Calculated properties

sodium manganese fluoride (NaMnF₄) (#109) / r²SCAN+U / transport spin polarization for the optimal current direction 0.0 % / maximum altermagnetic splitting ΔE_max 0.00 eV / mean altermagnetic spin-splitting energy ⟨ΔE⟩ 0.000 eV / energy by which the lowest altermagnetic ordering is favored over its best non-AM competitor -13.0 meV per magnetic atom
K₂B₁₁C (#99) / r2SCAN meta-GGA / formation enthalpy -0.1 eV/atom
Nb3CAs (Pnma) / r2SCAN meta-GGA / calculated density 8.16 g/cm^3 / energy above the lowest-energy combination of other phases 22 meV/atom / E_coh 6.61 eV/atom / D(EF) 0.58 per eV per atom
NaCuSe (F-43m) / HSE06 hybrid DFT / formation enthalpy -0.6 eV/atom
NbSeI₃ (#13) / r²SCAN+D4 / average volume per atom 35 Å³ per atom
strontium iron oxide (Sr₇Fe₂O₁₁) (#139) / r2SCAN meta-GGA / calculated band gap 0.0 eV
PON (#155) / GGA-PBE / average volume per atom 17 Å³ per atom
iron cobalt boride (Fe₄Co₂B₃) (#140) / r2SCAN meta-GGA / calculated density 7.70 g/cm^3 / energy above the lowest-energy combination of other phases 34 meV/atom / E_coh 5.41 eV/atom / D(EF) 0.59 per eV per atom
GdGaWO6 (P21) / r2SCAN meta-GGA / calculated density 7.69 g/cm^3 / energy above the lowest-energy combination of other phases 31 meV/atom / E_coh 6.24 eV/atom
lead lutetium copper selenide (PbLuCuSe₃) (#63) / HSE06 hybrid DFT / formation enthalpy -1.1 eV/atom
NaSnN (P63mc) / r2SCAN meta-GGA / net spin moment 0.0 Bohr magnetons per atom
potassium chromium osmium oxide (KCr₂OsO₆) (#20) / r2SCAN meta-GGA / formation enthalpy -1.9 eV/atom
Pb2Lu2O7 (Fd-3m) / r2SCAN meta-GGA / net spin moment 0.0 Bohr magnetons per atom
thallium cobalt chloride (TlCoCl₃) (#194) / r²SCAN+U / calculated band gap 3.0 eV
Co2V3O10 (P-1) / r2SCAN meta-GGA / calculated density 5.20 g/cm^3 / energy above the lowest-energy combination of other phases 100 meV/atom / E_coh 5.50 eV/atom / D(EF) 0.08 per eV per atom
chromium iron nitride (CrFe₅N₂) (#5) / GGA-PBE / net spin moment 1.1 Bohr magnetons per atom
rubidium niobium telluride (RbNbTe₂) (#194) / GGA-PBE / calculated density 6.01 g/cm^3 / energy above the lowest-energy combination of other phases 57 meV/atom / E_coh 3.76 eV/atom
rubidium uranium oxide (RbU₂O₆) (#63) / r2SCAN meta-GGA / G-modulus 40 GPa / modulus of elasticity 106 GPa
potassium aluminum fluoride (K₂AlF₅) (#123) / r²SCAN+rVV10 / formation enthalpy -3.6 eV/atom
Sr₂Eu₂Sb₂O (#139) / the Hubbard-I limit (on PBEsol, with multiplets scaled to measurement) / f-ion valence in the Hubbard-I approximation 2
RuPdPt₇Pb intermetallic (#139) / r2SCAN meta-GGA / calculated band gap 0.0 eV
cobalt vanadium oxide (Co₁₁VO₁₆) (#166) / r²SCAN+U / calculated density 5.90 g/cm^3 / energy above the lowest-energy combination of other phases 28 meV/atom
silver bismuth telluride (AgBiTe₂) (#166) / r²SCAN+rVV10 / average volume per atom 29 Å³ per atom; vs measured: AgBiTe2 (P-3m1): volume 29.89 Å³/atom (diffraction)
Gd3InSi (Cmmm) / r2SCAN meta-GGA / calculated density 7.56 g/cm^3 / energy above the lowest-energy combination of other phases 36 meV/atom / E_coh 4.45 eV/atom / D(EF) 0.66 per eV per atom